DFT results

formula; space group; case; method; remark; result; experimental value
scandium gold chromium oxide (ScAu₂CrO₄); P3̄m1; -; DFT (PBE); -; mean atomic volume 13.2 Å³ per atom; -
cubic LaAlO3; Pm-3m; -3% uniaxial strain along [111]; HSE06 hybrid DFT; -; calculated minimum direct band gap 4.854 eV; unstrained LaAlO3 (perovskite, R-3c): band gap = 5.6 eV
Ge₂Sc₂Te₅; P3̄m1; -1.2% biaxial strain in the (0001) plane; rev-vdW-DF2; -; mean atomic volume 28.1 Å³ per atom; -
aluminum indium phosphide (Al₃InP₄); P4̄3m; -; PBE+D3(BJ); -; lowest ω_opt(Γ) (< 0 if imaginary) 90.49 1/cm; -
CuS (copper(II) sulphide); F4̄3m; -; DFT (PBEsol); -; mean atomic volume 16.9 Å³ per atom; CuS (P63/mmc): volume = 16.82 Å³/atom (55 K, diffraction)
S₂Se₂TaW; P3m1; +0.75% biaxial strain in the (0001) plane; r2SCAN+rVV10; -; ε⊥ (normal to the (0001) plane) -0.255 %; -
Al2TeSe; R3m; -; MACE-MPA-0+D3(BJ) (machine-learned potential); -; E_f -0.45 eV/atom; -
ZrGeO₄ (zirconium orthogermanate); Cmmm; -; DFT (PBEsol); -; "Hill shear modulus 107.0 GPa; Young's modulus (Voigt–Reuss–Hill average) 275.9 GPa; Poisson's ratio (Voigt–Reuss–Hill average) 0.289; polycrystalline longitudinal sound velocity 7.979 km/s; transverse elastic wave velocity in the polycrystal 4.348 km/s"; -
magnesium zinc oxide (MgZn₂O₃); P3m1; -0.75% biaxial strain in the (0001) plane; DFT (PBE); -; "lattice constant a 3.246 Å; lattice parameter c 8.019 Å; density 4.607 g/cm³; mean nearest-neighbour distance 1.990 Å; smallest first-neighbour distance of oxygen 1.977 Å; longest O–X distance (X = first-shell neighbor) 2.003 Å"; -
InGaN2; Pmc21; +0.75% uniaxial strain along [010]; PET-MAD-S 1.6 (machine-learned potential); -; mean atomic volume 13.4 Å³ per atom; -
FeIn2S4; Fd-3m; -; DFT (PBEsol); -; "lattice constant a 10.50 Å; density 4.748 g/cm³; mean nearest-neighbour distance 2.378 Å; smallest first-neighbour distance of iron 2.281 Å; longest Fe–X distance (X = first-shell neighbor) 2.281 Å"; a = 10.63 Å (spinel), density = 4.59 g/cm³ (indite)
intermetallic Zr₆AgGa₂; P6̄2m; on the lattice of Zr6CoGa2; revPBE; -; DOS near EF (about ±0.2 eV) 1.007 states/eV per atom; -
WMoO6; -; sheet; HSE06 hybrid DFT; doubtful; ionization energy 9.80 eV; -
indium gallium scandium nitride (In₂GaScN₄); I4̄; +2.4% biaxial strain in the (100) plane; DFT (PBEsol); -; electron band mass 0.26 m₀; -
MoSSe; -; sheet, -2% biaxial strain in its plane; rSCAN; -; ionization energy 5.77 eV; -
indium gallium oxide (InGaO₃); R3̄; +2.4% biaxial strain in the (0001) plane, other dimensions held; DFT (PBEsol); -; "reciprocal of the direction-averaged inverse hole effective mass 2.453 m₀; strain energy 17.48 meV atom⁻¹; half-trace of the in-plane stress tensor (compression negative) 10.30 GPa"; -
GeHf₂N₄; P2₁/m; -; PET-MAD-S 1.6 (machine-learned potential); -; E_f -1.18 eV/atom; -
GeSe₄Sn; -; 2D sheet, +1.6% biaxial strain in its plane; HSE06 hybrid DFT; -; calculated minimum direct band gap 1.122 eV; -
lithium cadmium fluoride (LiCdF₃); Pm3̄m; -; DFT (PBE); doubtful; reciprocal of the direction-averaged inverse hole effective mass 1.028 m₀; -
AlB2-type lutetium disilicide; -; +1.5% biaxial strain in the (0001) plane, other dimensions held; MACE-MPA-0 (machine-learned potential); without LO-TO splitting; highest optical phonon frequency at Γ 394 1/cm; -
BiGe₂S₅Sb; -; 2D sheet; HSE06@PBE; -; calculated minimum direct band gap 1.121 eV; -
lithium tantalum niobium oxide (Li₂TaNbO₆); R3̄; +1% biaxial strain in the (0001) plane; PET-OMat-S (machine-learned potential); -; "strain energy 1.451 meV atom⁻¹; half-trace of the in-plane stress tensor (compression negative) 2.112 GPa"; -
Bi₂S₃ (bismuth sulphide); -; 2D sheet, on the lattice of Bi2Se3; WC; -; EA 5.75 eV; -
molybdenum gallium arsenide (Mo₆GaAs); Pm3̄; -; PET-OMAD-S (machine-learned potential); -; lowest ω_opt(Γ) (< 0 if imaginary) 133.6 1/cm; -
intermetallic TlBi; Pm3̄m; at 1.5 GPa; r2SCAN meta-GGA; -; mean atomic volume 29.9 Å³ per atom; -
strontium lead titanium oxide (SrPbTi₂O₆); I4mm; -; DFT (PBE); doubtful; electron band mass 0.64 m₀; -
dhcp Al; P63/mmc; at 6 GPa; r2SCAN meta-GGA; -; mean atomic volume 15.0 Å³ per atom; Al (Fm-3m) at ambient pressure: volume = 16.60 Å³/atom (diffraction)
BGaNP; P6̄m2; -1% biaxial strain in the (0001) plane; PBE+D3(BJ); -; calculated minimum direct band gap 0.808 eV; -
ScGe2SbS5; P3m1; -; HSE06 hybrid DFT; -; calculated minimum direct band gap 1.079 eV; -
Hf3VS8; P-3m1; -; DFT-LDA; -; magnetic moment per atom 0.08 μB/atom; -
Li₆O₈SiW; Pm; -; DFT (PBE); doubtful; electron band mass 6.44 m₀; -
rutile VO2; P42/mnm; -; r2SCAN meta-GGA; -; "DOS near EF (about ±0.2 eV) 0.451 states/eV per atom; spin polarisation near the Fermi level 100 %; Hill shear modulus 123.0 GPa; Young's modulus (Voigt–Reuss–Hill average) 316.1 GPa; elastic constant C11 324.1 GPa; elastic constant C12 232.8 GPa"; -